First-principles data

compound & symmetry & theory & remark & result & measured \\
\hline
Li10Ni27Sn3O40 & P1 & r²SCAN+U & - & volume 9.2 Å³/atom & - \\
Cs11Ni9O20 & P1 & DFT (r2SCAN) & the magnetic order is undecided & largest atomic moment 2.09 μB; magnetisation 0.05 T; lead of parallel spins over the best other order 0.0 meV per magnetic atom & - \\
TlAtF6 & R-3 & r²SCAN, harmonic & - & lowest optical phonon at Γ (negative if imaginary) by r2SCAN 37 cm⁻¹; highest phonon at Γ without the LO shift by r2SCAN 563 cm⁻¹; lowest phonon among the waves that double the cell (negative if imaginary) by r2SCAN -20 cm⁻¹; most imaginary phonon (negative, or 0 if there is none) by r2SCAN -20 cm⁻¹; top of the phonon spectrum by r2SCAN 565 cm⁻¹ & - \\
Y3Mn2As2F7 & Immm & r²SCAN+U & - & volume 17.9 Å³/atom & - \\
RbAsO2 & Ibam & r²SCAN+rVV10 & - & volume 21.2 Å³/atom & RbAsO2 (Pbcm): volume = 19.13 Å³/atom (diffraction) \\
LaCoH6 & R-3m & DFT (r2SCAN) & - & volume 8.4 Å³/atom & - \\
Rb2SiI6 & P63mc & r²SCAN+rVV10 & - & volume 39.3 Å³/atom & - \\
Fe2Si3 & P4/mmm & r²SCAN+rVV10 & - & magnetic moment 0.00 μB/atom & - \\
Ag2BrCl & R-3m & hybrid DFT (HSE06) & - & calculated least direct gap 2.16 eV; density 5.88 g/cm³; energy above competing phases 30 meV/atom & - \\
half-Heusler LiMgBi & F-43m & DFT (r2SCAN) & - & magnetic moment 0.00 μB/atom & - \\
CaTiO3 & Fd-3m & DFT (r2SCAN) & - & formation energy -3.06 eV/atom & CaTiO3 (perovskite, Pnma): formation enthalpy = -1658.5 kJ/mol (298 K) \\
RbRaZn2Sb4 & P4mm & r²SCAN+rVV10 & - & magnetic moment 0.00 μB/atom & - \\